LDA predicts that ordered Ga₀.₇₅Al₀.₂₅N (space group No. 215) (biaxially strained by +2% in the (110) plane) has a volume of 11.2 Å³/atom.
PBEsol predicts that Mo₄MnFeB₄ (space group No. 83) (biaxially strained by +1% in the (001) plane) has a strain normal to the (001) plane of -0.818 %.
r²SCAN predicts that AuNaTe₄ (space group No. 13) has a density of 6.039 g/cm³, a mean distance to the nearest neighbour of 2.757 Å, a lattice constant a of 9.393 Å, a lattice constant b of 4.777 Å, a lattice constant c of 10.26 Å and a β of the conventional cell of 119.3 °.
PBEsol gives cubic ZrN a density of states within about 0.2 eV of the Fermi level of 0.337 states/eV per atom.
PBE predicts that a 2D form of HfTi₂Se₆ (uniaxial strain of +2.4% in the sheet plane, transverse to the shortest primitive vector) has an energy relative to the unstrained cell of 3.209 meV/atom and a uniaxial stress, positive in tension of 1.288 N/m.
r²SCAN gives Ba₃HfTi₂O₉ (space group No. 25) (biaxially strained by +0.8% in the (001) plane) a lattice constant a of 4.093 Å, a lattice constant b of 12.17 Å, a lattice constant c of 4.105 Å, a density of 6.742 g/cm³, a mean distance to the nearest neighbour of 2.131 Å and a shortest distance from Hf to its first shell of neighbours of 2.044 Å.
PBEsol predicts that ordered Ge₀.₇₅Si₀.₂₅O₂ (space group No. 10) (remark: without LO-TO splitting) has a top optical phonon of 862 cm-1.
LDA predicts that CuFeSe₂ (space group No. 156) (remark: doubtful: it includes the strain energy of another functional's geometry) has an energy of formation of 0.03 eV/atom.
rev-vdW-DF2 predicts that MnBr₂ (space group No. 166) (remark: not the ground state) has a bulk modulus of 22 GPa. Measurements on MnBr2 (P-3m1) find a bulk modulus of 18.7 GPa.
PBEsol gives B2 RbBr (uniaxial strain ε = +0.75% along [110]) (remark: doubtful) a hole mass (harmonic mean over directions) of 1.097 m_e.
PBEsol gives LaTaO₄ (space group No. 119) (uniaxial strain ε = +1% along [110]) a mean transverse strain of -0.416 %.
HSEsol predicts that Na₃CuCl₄ (space group No. 215) (at the lattice parameters of Na₃CuBr₄) has a calculated band gap of 3.26 eV.
r²SCAN predicts that Ba2CoVO6 (space group Pmm2) (remark: doubtful: it includes the strain energy of another functional's geometry) has an energy of formation of -2.52 eV/atom.
LDA gives TiHfCN (space group No. 123) ((001) in-plane biaxial strain of +1.5%, no out-of-plane cell relaxation) a density of states within about 0.2 eV of the Fermi level of 0.287 states/eV per atom, a mean Fermi velocity of 6.770 10⁵ m/s, an energy relative to the unstrained cell of 10.86 meV/atom and a mean in-plane stress, positive in tension of 10.75 GPa.
PBE predicts that Zr₂AlN MAX phase ((0001) in-plane biaxial strain of +2%, no out-of-plane cell relaxation) has a density of states within about 0.2 eV of the Fermi level of 0.404 states/eV per atom, an energy relative to the unstrained cell of 13.09 meV/atom and a mean in-plane stress, positive in tension of 6.261 GPa.
GFN1-xTB (tight binding) predicts that GeBi₂Te₄ (space group No. 166) (biaxially strained by -1% in the (0001) plane) has a lowest optical phonon at the zone centre (negative if imaginary) of -146.8 cm⁻¹.
PW91 gives RuRhAl₂ (space group No. 123) (uniaxial strain ε = +1% along [110]) a density of states within about 0.2 eV of the Fermi level of 0.441 states/eV per atom and a mean Fermi velocity of 5.089 10⁵ m/s.
r2SCAN+rVV10 gives BAs (space group No. 194) (biaxially strained by -1% in the (0001) plane) a volume of 18.1 Å³/atom. In experiments on unstrained BAs (F-43m), the volume is 13.63 Å³/atom (diffraction).
WC predicts that 4H-C has an elastic constant C33 of 1264 GPa, an elastic constant C44 of 476.6 GPa, a Poisson's ratio (Hill average) of 0.076, a Vickers hardness (empirical estimate) of 79.45 GPa, a longitudinal speed of sound in a polycrystal of 18.03 km/s and a transverse speed of sound in a polycrystal of 12.22 km/s. In the lab, C (diamond, Fd-3m) shows a Poisson's ratio of 0.07 (indenter), a Knoop hardness of 96 GPa (single crystal, maximum over indenter orientations and crystal faces), a longitudinal speed of sound of 18.21 km/s (derived from measured elastic constants) and a transverse speed of sound of 12300 m/s.
SevenNet-l3i5 (machine-learned potential) predicts that AlN (biaxially strained by +1.5% in the (0001) plane) has a volume of 10.8 Å³/atom. As measured, unstrained AlN (P63mc) has a volume of 10.43 Å³/atom (diffraction).
PBEsol predicts that TaW2Mo3 (space group Pm) (+0.75% uniaxial strain along [100]) has a calculated band gap of 0.00 eV.
GFN1-xTB (tight binding) predicts that SiSn (space group P63mc) has a transverse speed of sound in a polycrystal of 2.238 km/s and an elastic Debye temperature of 248.0 K.
r²SCAN gives AlNbC2 (space group P63mc) a hole mass (harmonic mean over directions) of 0.561 m_e.
PBEsol predicts that ZrW2MoN4 (space group P2/m) (+1.6% uniaxial strain along [100]) has an energy relative to the unstrained cell of 3.295 meV/atom and a uniaxial stress, positive in tension of 6.547 GPa.
PBE gives AuCu₃O₂ (space group No. 166) (remark: doubtful: it includes the strain energy of another functional's geometry) an energy of formation of -0.27 eV/atom.
HSE06@PBE predicts that AlBN₂ (space group No. 25) has a calculated band gap of 3.65 eV.
GFN1-xTB (tight binding) gives InGa₃AlN₅ (space group No. 160) an elastic Debye temperature of 416.2 K.
PBE predicts that HfNbO4 (space group Pmmn) has a lattice constant a of 3.574 Å, a lattice constant b of 3.592 Å, a lattice constant c of 10.39 Å, a density of 8.352 g/cm³, a mean distance to the nearest neighbour of 2.050 Å and a shortest distance from O to its first shell of neighbours of 2.038 Å.
MS2 predicts that Pt2Mo-type VNi₂ (uniaxial strain ε = -2% along [010]) has a density of states within about 0.2 eV of the Fermi level of 0.830 states/eV per atom and a mean Fermi velocity of 3.474 10⁵ m/s.
PBEsol predicts that Pt₃PdSi₄ (space group No. 6) has a shortest distance from Pd to its first shell of neighbours of 2.426 Å and a longest distance from Pd to its first shell of neighbours of 2.886 Å.
LDA (VWN) gives TaRuCoNi (space group F-43m) a density of states within about 0.2 eV of the Fermi level of 1.026 states/eV per atom, a mean Fermi velocity of 1.694 10⁵ m/s, a spin polarisation near the Fermi level of -77.53 % and a largest spin moment on one atom of 1.516 μB.
r²SCAN predicts that Sn2ZrTiO6 (space group P4mm) has a calculated smallest direct gap of 2.219 eV.